TaLaAs (P4/nmm)
functional: optB88-vdW
volume: 23.3 Å³ per atom

InCl (Cmcm), biaxially strained by -0.75% in the (001) plane
functional: DFT (PBEsol)
volume: 27.4 Å³ per atom
experiment: unstrained InCl (P213): volume 29.56 Å³/atom (diffraction)

AlTa2 (I4/mmm)
functional: OFR2
volume: 17.1 Å³ per atom

Ge3Si6C (Cm), -1.5% axial strain in the [001] direction
functional: MACE-MPA-0 (machine-learned potential)
volume: 18.8 Å³ per atom

ordered Mg0.5Hg0.5Te (Pmn21)
functional: r2SCAN meta-GGA
volume: 32.1 Å³ per atom

stannite ZnCu2SiTe4
functional: HSE06 hybrid DFT
volume: 26.8 Å³ per atom

MnCo2Al (Fm-3m), -0.8% biaxial strain in the (001) plane
functional: HSE12s
remark: doubtful
volume: 14.1 Å³ per atom

L12 Pt3Ti (Pm-3m)
functional: DFT-LDA
volume: 14.5 Å³ per atom
experiment: volume 14.80 Å³/atom (diffraction)